Measurements on W0.5Mo0.5Se2 (alloy, P63/mmc) find a smallest direct gap of 1.6 eV (80 K, reflectance). We ran r²SCAN on ordered W$_{0.5}$Mo$_{0.5}$Se$_{2}$ [P$\bar{6}$m2, hexagonal] and found that its calculated smallest direct gap is 1.361 eV.
We ran SCAN on Bi$_{2}$PbHfO$_{6}$ [Pmm2, orthorhombic] and found that its energy of formation is -1.82 eV per atom.
We ran r2SCAN+SOC on Nb2CAl MAX phase [P63/mmc] and found that its volume is 14.5 Å³ per atom.
When RuPdNi$_{2}$Ge$_{4}$ [Pm, monoclinic] ((001) in-plane biaxial strain of +1.5%) is calculated with BLYP, the density of states within about 0.2 eV of the Fermi level is 0.552 states/eV per atom, the energy relative to the unstrained cell is 3.258 meV/atom and the mean in-plane stress, positive in tension is 1.895 GPa.